compound	space group	case	expt.	functional	remark	result
Mn2Pt5Co intermetallic	P3m1	+3% biaxial strain in the (0001) plane, other dimensions held	-	DFT-PBEsol	-	density of states within about 0.2 eV of the Fermi level 1.147 states/eV per atom; spin polarisation near the Fermi level 9.37 %; largest spin moment on one atom 3.724 μB; mean in-plane stress, positive in tension 12.20 GPa
Ta2W7	P-3m1	-	-	DFT-HSE06	-	density of states within about 0.2 eV of the Fermi level 0.265 states/eV per atom
PdNi3 intermetallic	C2/m	no spin	-	DFT-r2SCAN	-	density of states within about 0.2 eV of the Fermi level 2.736 states/eV per atom; mean Fermi velocity 1.794 10⁵ m/s
Ti2Ag	I4/mmm	-0.75% uniaxial strain along [001]	-	DFT-r2SCAN	-	density of states within about 0.2 eV of the Fermi level 0.557 states/eV per atom; mean Fermi velocity 3.815 10⁵ m/s; energy relative to the unstrained cell 0.013 meV/atom; uniaxial stress, positive in tension -0.399 GPa
Ni6IrPt	P4/mmm	-	-	DFT-r2SCAN	-	density of states within about 0.2 eV of the Fermi level 1.091 states/eV per atom; spin polarisation near the Fermi level -64.05 %; largest spin moment on one atom 0.950 μB
iron platinum oxide FePtO3	R-3	-	-	MS-PBEl	not the ground state	density of states within about 0.2 eV of the Fermi level 0.808 states/eV per atom; largest spin moment on one atom 3.652 μB
Rb2NbBr2I4	C2/m	+0.5% uniaxial strain along [100]	-	DFT-PBEsol	-	density of states within about 0.2 eV of the Fermi level 0.982 states/eV per atom
Mn3Sn intermetallic	Fm-3m	-1.5% uniaxial strain along [001]	unstrained Mn3Sn (hexagonal, AB-stacked breathing kagome, P63/mmc): ordered moment = 3 μB (for Mn, neutron diffraction)	DFT-PBEsol	not the ground state	density of states within about 0.2 eV of the Fermi level 1.260 states/eV per atom; mean Fermi velocity 1.492 10⁵ m/s; spin polarisation near the Fermi level 23.45 %; largest spin moment on one atom 2.547 μB; magnetocrystalline anisotropy (positive for an easy axis) -0.064 meV/atom; magnetocrystalline anisotropy per volume (positive for an easy axis) -0.754 MJ/m³
tantalum titanium platinum selenide TaTiPtSe6	Cm	at 1 GPa	-	rev-vdW-DF2	doubtful: this method may have relaxed the cell to another structure than the given one	density of states within about 0.2 eV of the Fermi level 0.518 states/eV per atom
La3Cu2Cd4 intermetallic	C2/m	on the lattice of La3Cu2Zn4	-	DFT-r2SCAN	-	density of states within about 0.2 eV of the Fermi level 0.778 states/eV per atom
YbPd2 intermetallic	Fd-3m	-	-	r²SCAN-L	-	density of states within about 0.2 eV of the Fermi level 0.572 states/eV per atom
hafnium ruthenium nitride Hf4RuN4	I4/m	-	-	BLYP	-	density of states within about 0.2 eV of the Fermi level 0.463 states/eV per atom
MgScTa intermetallic	I4mm	-	-	DFT (LDA)	-	density of states within about 0.2 eV of the Fermi level 0.593 states/eV per atom; mean Fermi velocity 2.921 10⁵ m/s
Cr2Ir intermetallic	Fd-3m	-	-	DFT-PBEsol	-	density of states within about 0.2 eV of the Fermi level 0.763 states/eV per atom
lanthanum cerium copper silicide LaCeCu2Si2	P-3m1	-	-	r²SCAN+SOC	-	density of states within about 0.2 eV of the Fermi level 0.769 states/eV per atom; largest spin moment on one atom 0.754 μB; largest orbital moment on one atom, in size 0.192 μB
Ca5Pt4	C2/m	+1.5% biaxial strain in the (001) plane	-	r²SCAN-L	doubtful: the k-mesh, or the interpolation on it, may be too coarse	density of states within about 0.2 eV of the Fermi level 0.278 states/eV per atom
platinum selenide Pt2Se3	R-3m	-1% biaxial strain in the (0001) plane	-	BEEF-vdW	-	density of states within about 0.2 eV of the Fermi level 0.253 states/eV per atom; energy relative to the unstrained cell 2.144 meV/atom; mean in-plane stress, positive in tension -1.533 GPa
Pt3TeSe3S2	Cm	-4.5% biaxial strain in the (010) plane	-	DFT (LDA)	-	density of states within about 0.2 eV of the Fermi level 0.252 states/eV per atom
tantalum molybdenum selenide TaMo2Se6	Cm	-2.4% biaxial strain in the (001) plane	-	revTPSS	-	density of states within about 0.2 eV of the Fermi level 0.439 states/eV per atom
tetrataenite (NiFe)	-	+1.12% shear strain between [100] and [001]	unstrained Fe0.5Ni0.5 (alloy, Fm-3m): ordered moment = 2.54 μB (single crystal, for Fe, 300 K, disordered, neutron scattering)	OFR2	-	density of states within about 0.2 eV of the Fermi level 0.589 states/eV per atom; mean Fermi velocity 5.024 10⁵ m/s; spin polarisation near the Fermi level -42.88 %; largest spin moment on one atom 2.650 μB; energy relative to the unstrained cell 0.841 meV/atom; shear stress 1.551 GPa
Pt3Rh3Al2 intermetallic	Pmmm	-	-	DFT-r2SCAN	-	density of states within about 0.2 eV of the Fermi level 0.634 states/eV per atom
yttrium tungsten fluoride YWF6	Fm-3m	-0.5% biaxial strain in the (001) plane	-	SCAN+rVV10	-	density of states within about 0.2 eV of the Fermi level 1.692 states/eV per atom
V8Ir	I4/mmm	-	-	DFT-r2SCAN	-	density of states within about 0.2 eV of the Fermi level 1.076 states/eV per atom
HfNiGe2	Pmn21	-3% biaxial strain in the (100) plane	-	DFT-PBEsol	-	density of states within about 0.2 eV of the Fermi level 0.341 states/eV per atom; energy relative to the unstrained cell 15.54 meV/atom; mean in-plane stress, positive in tension -4.858 GPa
titanium tin tantalum sulfide TiSnTaS6	P3m1	-	-	HSE06+D3(BJ)	-	density of states within about 0.2 eV of the Fermi level 0.228 states/eV per atom
Cr2Co intermetallic	Fd-3m	on the lattice of Cr2Ru	-	LAK	-	density of states within about 0.2 eV of the Fermi level 1.308 states/eV per atom; spin polarisation near the Fermi level -36.70 %; largest spin moment on one atom 1.897 μB
Ru3Ir	Immm	on the lattice of Fe3Ir	-	DFT-PBEsol	-	density of states within about 0.2 eV of the Fermi level 1.532 states/eV per atom; mean Fermi velocity 3.616 10⁵ m/s
Hf2TaS5Te	Cm	-	-	rev-vdW-DF2	-	density of states within about 0.2 eV of the Fermi level 0.345 states/eV per atom
In2B3N4As	Imm2	+3% biaxial strain in the (001) plane	-	r²SCAN+D3(BJ)	doubtful: the k-mesh, or the interpolation on it, may be too coarse	density of states within about 0.2 eV of the Fermi level 0.221 states/eV per atom
VSiO2	R-3m	-	-	DFT-PBEsol	-	density of states within about 0.2 eV of the Fermi level 0.632 states/eV per atom; mean Fermi velocity 3.660 10⁵ m/s
BaPt2Si	P63/mmc	-	-	HISS	-	density of states within about 0.2 eV of the Fermi level 0.408 states/eV per atom
Pd3Sn	Fm-3m	-	-	OFR2	-	density of states within about 0.2 eV of the Fermi level 0.418 states/eV per atom; mean Fermi velocity 8.400 10⁵ m/s